In experiments on BiOF (P4/nmm), the volume is 14.57 Å³/atom (diffraction). According to rVV10, bismuthyl fluoride [No. 166] has a cell volume per atom of 15.8 Å³/atom.
At the HSE06+BSE level, SnMgSSe [No. 186] (lattice parameters set to CdSnSSe values) shows a median photon energy hν for optical transitions of 4.173 eV.
At the r2SCAN level, ScAgSe2 [P-3m1] shows a directionally averaged hole effective mass (harmonic mean) of 0.297 m0.
According to r2SCAN, Ba3Al2O6 [I4/mmm] has a theoretical energy gap of 1.94 eV.
At the PET-OMat-S (machine-learned potential) level, In2Cu2Te3S [No. 5] (uniaxial strain ε = +1.6% along [001]) shows an energy difference ΔE with respect to the unstrained lattice of 0.754 meV per atom and an axial stress under uniaxial loading (tensile positive) of 0.537 GPa.
According to SevenNet-l3i5 (machine-learned potential), NbZrO4 [No. 119] has an elastic tensor component C44 of 21.51 GPa, a Poisson's ratio (Voigt–Reuss–Hill average) of 0.431, a polycrystalline longitudinal sound velocity of 6.481 km/s, a polycrystalline shear wave velocity of 2.259 km/s and a Debye temperature from elastic constants of 315.1 K.
At the mBEEF level, SnHgSeTe [I-4m2] shows a density of states within about 0.2 eV of the Fermi energy of 0.286 states/eV per atom.
According to r2SCAN-L, ZnCu2MgO4 [No. 5] (remark: doubtful) has a magnetic moment of 0.15 μB/atom.
At the r2SCAN+rVV10 level, BiNi2SbO8 [No. 44] shows a density of states within about 0.4 eV of the Fermi energy of 0.110 states/eV per atom, a spin polarization around the Fermi energy of 94.62 % and a maximum local spin moment of 1.052 μ_B.
At the PET-OMat-S (machine-learned potential) level, Cr3Ta5 [No. 123] (remark: without LO-TO splitting) shows a maximum zone-center phonon frequency (no LO-TO splitting) of 269 1/cm.
According to r2SCAN, TiYF6 [No. 225] (biaxial ε_∥ = -0.5%, (110) plane) has a density ρ of 2.947 g cm⁻³.
According to HSE06+D3, fcc Rn has a theoretical smallest direct gap of 6.070 eV and a directionally averaged hole effective mass (harmonic mean) of 1.544 m0.
At the GFN1-xTB (tight binding) level, WMoS4 [Pmma] (remark: doubtful: it relaxed to a cell whose proportions differ from the given one's by over 8%) shows an E_rel (reference: P-6m2 ordering, 0% unlike pairs) of 4.106 meV per atom.
At the r2SCAN level, Ge5SiC4 [Imm2] (at 6 GPa) shows a cell volume per atom of 13.3 Å³/atom.
Experimentally, BaSnO3 (Pm-3m) at ambient pressure has a volume of 13.87 Å³/atom (diffraction). According to rigid-ion Morse (force field), barium metastannate [No. 148] (P = 10 GPa) has a cell volume per atom of 14.9 Å³/atom.
According to PBEsol, GdIn4 [P21/m] has a density ρ of 8.367 g cm⁻³, a mean nearest-neighbour (NN) spacing of 3.181 Å, a lattice constant a of 4.491 Å, a b of 4.535 Å, a lattice parameter c of 12.22 Å and an interaxial angle β in the conventional cell of 100.5 deg.
According to MACE-MPA-0 (machine-learned potential), ZrPd2NiSi4 [Pm] has a lowest zone-center optical phonon frequency (negative if imaginary) of 86.30 1/cm.
According to HSE06, Pd9MnTa2 [No. 139] (uniaxial strain ε = -1.2% along [100]) (remark: not the ground state) has a cell volume per atom of 15.0 Å³/atom.
According to HSE06+BSE, LuAsO4 [P4/nbm] (remark: doubtful) has a binding energy E_b of the lowest-energy direct exciton of 0.686 eV, an E_opt (first bright exciton) of 4.383 eV and an index of refraction n at a wavelength of 589 nm accounting for electron-hole attraction of 2.033.
According to MACE-MPA-0 (machine-learned potential), ZnCrTi2 [No. 123] has an incompressibility of 113 GPa.
According to MACE-MPA-0 (machine-learned potential), PbSnS3 [P4/mbm] (remark: without LO-TO splitting) has a maximum zone-center phonon frequency (no LO-TO splitting) of 285 1/cm.
According to CHGNet 0.3.0 (machine-learned potential), Bi4CrTe7 [No. 12] (+1.6% (010) biaxial strain, out-of-plane dimension fixed) has an energy difference ΔE with respect to the unstrained lattice of 1.906 meV per atom and an average in-plane normal stress (+ tensile, − compressive) of 0.516 GPa.
According to MGGAC, SnHgSe [No. 129] has a spectral reflectance at 589 nm of 55.23 %, a refractive index at 193 nm of 0.771 and an extinction coefficient k at 193 nm of 1.741.
According to vdW-DF2, In8Al2P8BiSb [Pm] (-1% biaxial strain in the (010) plane) (remark: doubtful: the gap is so narrow that the bands may be crossed or inverted) has a theoretical energy gap of 0.06 eV.
At the PBEsol level, Ba3ZrTi2O9 [Amm2] (+1% biaxial strain in the (001) plane, other dimensions held) shows an energy difference ΔE with respect to the unstrained lattice of 2.853 meV per atom and an average in-plane normal stress (+ tensile, − compressive) of 3.760 GPa.
At the rVV10 level, C6H18Cr2N12 [No. 148] (uniaxial strain ε = +1.6% along [1-100]) shows a magnetic moment of 0.16 μB/atom.
At the PBEsol level, Mn3Si2Te6 [P-31c] (at 4.5 GPa) (remark: not the ground state) shows a cell volume per atom of 21.8 Å³/atom.
According to r2SCAN, Cr7Te8 [No. 12] (remark: doubtful: it includes the strain energy of another functional's geometry) has a formation energy of -0.38 eV per atom.
Experiment gives Nb (Im-3m) a volume of 17.98 Å³/atom (diffraction). According to MACE-MPA-0 (machine-learned potential), A15 columbium has a cell volume per atom of 18.8 Å³/atom.
At the optB88-vdW level, MnZn3Pt12 [Im-3m] shows a magnetic moment of 0.24 μB/atom.
According to HSE06, Ni6NbGe6 [No. 191] has an incompressibility of 180 GPa.
Measurements on unstrained CaCd2P2 (P-3m1) find a volume of 22.28 Å³/atom (diffraction). At the PBEsol level, CaCd2P2 [P-3m1] (+2% biaxial strain in the (0001) plane) shows a cell volume per atom of 22.3 Å³/atom.